Computed values

At the PBE+U level, Na2LiFeF6 (P21/c) shows a lattice constant a of 5.420 Å, a cell length b of 5.588 Å, a lattice parameter c of 9.437 Å and a conventional-cell β of 124.7 °.
At the DFT (PBEsol) level, In3GaN4 (Cm) ((100) in-plane biaxial strain of +1.2%) shows a lattice constant a of 12.62 Å, a cell length b of 3.484 Å, a lattice parameter c of 6.052 Å, a crystal density of 6.673 g/cm3, an average nearest-neighbour interatomic distance of 2.058 Å and a d_min(Ga–first shell) of 1.970 Å.
According to PBE+D3(BJ), AlCl3 (C2/m) ((001) in-plane biaxial strain of -1.5%) has a lattice constant a of 5.846 Å, a cell length b of 10.12 Å, a lattice parameter c of 6.192 Å, a crystal density of 2.541 g/cm3, an average nearest-neighbour interatomic distance of 2.319 Å and a d_min(Cl–first shell) of 2.318 Å. Measurements on AlCl3 (C2/m) find a = 5.914, b = 10.234, c = 6.148 Å (diffraction structure refinement, on the paper's own axes). Measurements on unstrained AlCl3 (C2/m) find a density of 2.4 g/cm³ (298 K).
According to r2SCAN meta-GGA, LaTiAl2O6 (I-42m) (external pressure of 1.5 GPa) has a lattice constant a of 5.167 Å, a lattice parameter c of 7.481 Å, a crystal density of 5.600 g/cm3, an average nearest-neighbour interatomic distance of 1.969 Å and a Ti-site bond length averaged over the 4 nearest neighbours of 2.123 Å.